CuNbSn [No. 194], treated as non-magnetic; r2SCAN meta-GGA; atomic volume: 17.0 Å^3/atom
B5CSc2Ti2 [No. 63]; r2SCAN meta-GGA; atomic volume: 10.3 Å^3/atom
Al4Pt4Y3 [No. 71]; DFT (PBE); atomic volume: 19.2 Å^3/atom
Ca3Sb5Ta [No. 193]; r2SCAN meta-GGA; atomic volume: 26.7 Å^3/atom
Ge2TeS [Cm]; DFT (PBE); atomic volume: 24.8 Å^3/atom
Mn4Na3O8 [No. 12]; r2SCAN meta-GGA; atomic volume: 11.1 Å^3/atom
MoRu2Zn [No. 225]; r2SCAN meta-GGA; atomic volume: 14.0 Å^3/atom
BiFSe2Sr [No. 129]; r²SCAN+rVV10; atomic volume: 24.9 Å^3/atom
KPt3Si [No. 63]; r2SCAN meta-GGA; atomic volume: 25.1 Å^3/atom
AsFe2LaN [No. 63]; r2SCAN meta-GGA; atomic volume: 15.5 Å^3/atom
EuOs4Si4 [I4/mmm]; r2SCAN meta-GGA; atomic volume: 15.2 Å^3/atom
AlFLi2O2 [No. 164]; r2SCAN meta-GGA; atomic volume: 8.0 Å^3/atom
F4MnPb [No. 43]; PBE+U; atomic volume: 15.8 Å^3/atom
K4PdSn4 [No. 15]; r2SCAN meta-GGA; atomic volume: 35.4 Å^3/atom
Na2PPt [No. 194]; r2SCAN meta-GGA; atomic volume: 18.7 Å^3/atom
AsCo4Mn2Sb [No. 123]; r2SCAN meta-GGA; atomic volume: 12.6 Å^3/atom
Cs5PtAu3 [Aea2]; r2SCAN meta-GGA; atomic volume: 41.9 Å^3/atom
GaInNa2Te4 [No. 121]; HSEsol; atomic volume: 29.1 Å^3/atom
Ag4InSm [No. 186]; r2SCAN meta-GGA; atomic volume: 20.4 Å^3/atom
O7V4 [No. 14]; r²SCAN+U; atomic volume: 10.8 Å^3/atom [experimental value: O7V4 (P-1): volume 9.82 Å³/atom (diffraction)]
H4Li2Mn [No. 227]; r2SCAN meta-GGA; atomic volume: 8.8 Å^3/atom
Ca3MgSi2O8 [P21/c]; HSE06 hybrid DFT; atomic volume: 11.8 Å^3/atom [experimental value: volume 11.68 Å³/atom (diffraction)]
BIr5OsTi2 [No. 129]; r2SCAN meta-GGA; atomic volume: 13.7 Å^3/atom
BaI6Th [No. 5]; r2SCAN meta-GGA; atomic volume: 54.1 Å^3/atom
Bi2Mn4N [No. 141]; r2SCAN meta-GGA; atomic volume: 21.3 Å^3/atom
AsGeSe [No. 17]; r²SCAN+D4; atomic volume: 26.4 Å^3/atom [experimental value: AsGeSe (Pnna): volume 24.94 Å³/atom (diffraction)]
BaLi2Te2 [No. 139]; r²SCAN+rVV10; atomic volume: 28.2 Å^3/atom
BeHfIr [No. 62]; DFT (PBE); atomic volume: 14.7 Å^3/atom
KSmB4O8 [P21212]; r2SCAN meta-GGA; atomic volume: 12.3 Å^3/atom
LaSbTe [No. 62]; r²SCAN+rVV10; atomic volume: 31.3 Å^3/atom
B3AsS6 [R3]; r2SCAN meta-GGA; atomic volume: 28.6 Å^3/atom
Se [No. 148]; DFT (PBE); atomic volume: 33.0 Å^3/atom [experimental value: volume 27.51 Å³/atom (diffraction)]